Computed values

Crystal & Symmetry & Functional & Remark & Result & experiment \\
\hline
Rh2TiSn & I4/mmm & revPBE+D3 & - & lattice constant a 4.069 Å; cell parameter along the c axis 7.279 Å & - \\
monoclinic Cu$_{2}$SnS$_{3}$ & - & r2SCANh & - & lattice constant a 6.639 Å; cell length b 11.503 Å; cell parameter along the c axis 6.658 Å; β angle 109.56 ° & a = 6.66, b = 11.54, c = 6.66 Å (powder, XRD, on the paper's own axes) \\
BaCuSF & P4/nmm, no. 129 & r2SCANh & - & lattice constant a 4.098 Å; cell parameter along the c axis 9.049 Å & a = 4.123, c = 9.033 Å \\
double perovskite Ba$_{2}$NiWO$_{6}$ & - & revTPSS & - & lattice constant a 8.057 Å & a = 8.066 Å (diffraction) \\
gamma′-Fe$_{4}$N & Pm$\bar{3}$m, no. 221 & BLYP & - & lattice constant a 3.845 Å & a = 3.797 Å (γ' (cubic)) \\
NaCl-type CeN & - & vdW-DF-cx & - & lattice constant a 5.004 Å & a = 5.01 Å (NaCl type) \\
Ba$_{3}$ThSe$_{7}$ & Imm2, no. 44 & revPBE & - & lattice constant a 5.923 Å; cell length b 12.723 Å; cell parameter along the c axis 9.733 Å & - \\
B2 ZrCo & - & r2SCAN+D3 & - & lattice constant a 3.191 Å & a = 3.194 Å (diffraction) \\
spinel FeCr$_{2}$S$_{4}$ & Fd$\bar{3}$m, no. 227 & HSEsol & - & lattice constant a 9.931 Å & a = 9.98 Å (cubic spinel, 15 K, neutron powder diffraction) \\
MoSi2-type Hf2Cu & I4/mmm & SCAN & - & lattice constant a 3.132 Å; cell parameter along the c axis 11.006 Å & a = 3.17, c = 11.133 Å (X-ray powder diffraction) \\
LaFe$_{4}$Sb$_{12}$ & Im$\bar{3}$, no. 204 & PBE0 & - & lattice constant a 9.237 Å & a = 9.139 Å (filled skutterudite) \\
Pb2MnO4 & P-421c & DFT (LDA) & - & lattice constant a 12.561 Å; cell parameter along the c axis 5.061 Å & a = 12.773, c = 5.142 Å (diffraction) \\
CsMnBr3 & P63/mmc & MS2 & - & lattice constant a 7.696 Å; cell parameter along the c axis 6.440 Å & a = 7.609 Å (CsNiCl3 type) \\
zero-dimensional perovskite Cs$_{4}$PbBr$_{6}$ & R$\bar{3}$c, no. 167 & AM05 & - & lattice constant a 13.945 Å; cell parameter along the c axis 17.405 Å & a = 13.722, c = 17.299 Å (293 K, diffraction) \\
L12 PdAu$_{3}$ & Pm$\bar{3}$m, no. 221 & optB88-vdW & - & lattice constant a 4.103 Å & - \\
zinc-blende BeS & - & DFT-HSE06 & - & lattice constant a 4.863 Å & a = 4.862 Å (zinc blende) \\
LaPO$_{4}$ & P2$_{1}$/c, no. 14 & DFT-HSE06 & - & lattice constant a 6.494 Å; cell length b 7.102 Å; cell parameter along the c axis 8.266 Å; β angle 125.98 ° & a = 6.839, b = 7.075, c = 6.508 Å (monazite, P21/n setting, powder XRD, on the paper's own axes) \\
SmBiW2O9 & Pnma & RPBE & - & lattice constant a 33.137 Å; cell length b 5.779 Å; cell parameter along the c axis 4.131 Å & a = 32.38, b = 5.664, c = 3.996 Å (293 K, diffraction, on the paper's own axes) \\
B20 FeGe & - & BEEF-vdW & - & lattice constant a 4.686 Å & a = 4.7 Å (B20) \\
Heusler Pd2HfAl & Fm-3m & r2SCAN-L & - & lattice constant a 6.408 Å & a = 6.376 Å (L2_1 Heusler, polycrystal, powder XRD) \\
NASICON-type RbTi$_{2}$(PO$_{4}$)$_{3}$ & - & DFT-HSE06 & - & lattice constant a 8.340 Å; cell parameter along the c axis 23.547 Å & a = 8.29, c = 23.53 Å (295 K, diffraction) \\
Ag & Fm-3m & r2SCAN+D3 & - & lattice constant a 4.071 Å & a = 4.09 Å (fcc) \\
omeiite (OsAs$_{2}$) & - & DFT-PBE & - & lattice constant a 5.473 Å; cell length b 6.254 Å; cell parameter along the c axis 3.054 Å & a = 5.406, b = 6.175, c = 2.994 Å (298 K, diffraction, on the paper's own axes) \\
Fe2P-type Pd$_{2}$Si & - & vdW-DF3-opt2 & - & lattice constant a 6.483 Å; cell parameter along the c axis 3.509 Å & a = 6.49, c = 3.43 Å (C22) \\
SrAuSi$_{3}$ & I4mm, no. 107 & B3LYP & - & lattice constant a 4.471 Å; cell parameter along the c axis 10.216 Å & a = 4.409, c = 9.947 Å \\
pyrochlore Yb$_{2}$Ti$_{2}$O$_{7}$ & - & RPBE & - & lattice constant a 10.214 Å & a = 10.003 Å (cubic pyrochlore, 15 K, neutron powder diffraction) \\
Ir & - & vdW-DF2 & - & lattice constant a 3.983 Å & a = 3.84 Å \\
cubic Laves phase LuAl$_{2}$ & Fd$\bar{3}$m, no. 227 & HSEsol & - & lattice constant a 7.693 Å & a = 7.743 Å (X-ray diffraction) \\
CTGS (Ca$_{3}$Ga$_{3}$TaSi$_{2}$O$_{14}$) & - & DFT-PBEsol & - & lattice constant a 8.085 Å; cell parameter along the c axis 4.972 Å & a = 8.112, c = 4.986 Å (diffraction) \\
A15 Mo$_{3}$Ga & Pm$\bar{3}$n, no. 223 & vdW-DF-cx & - & lattice constant a 4.922 Å & a = 4.943 Å (β-W type) \\
euclase (BeAlSiO$_{4}$(OH)) & - & DFT-r2SCAN & - & lattice constant a 4.632 Å; cell length b 14.328 Å; cell parameter along the c axis 4.778 Å; β angle 100.26 ° & c = 4.633 Å (euclase, monoclinic, single crystal, 300 K, P21/a setting, single-crystal XRD, on the paper's own axes) \\
chromite (FeCr$_{2}$O$_{4}$) & - & PBE+D3 & D3 may have made this false & lattice constant a 8.324 Å & a = 8.36 Å (spinel) \\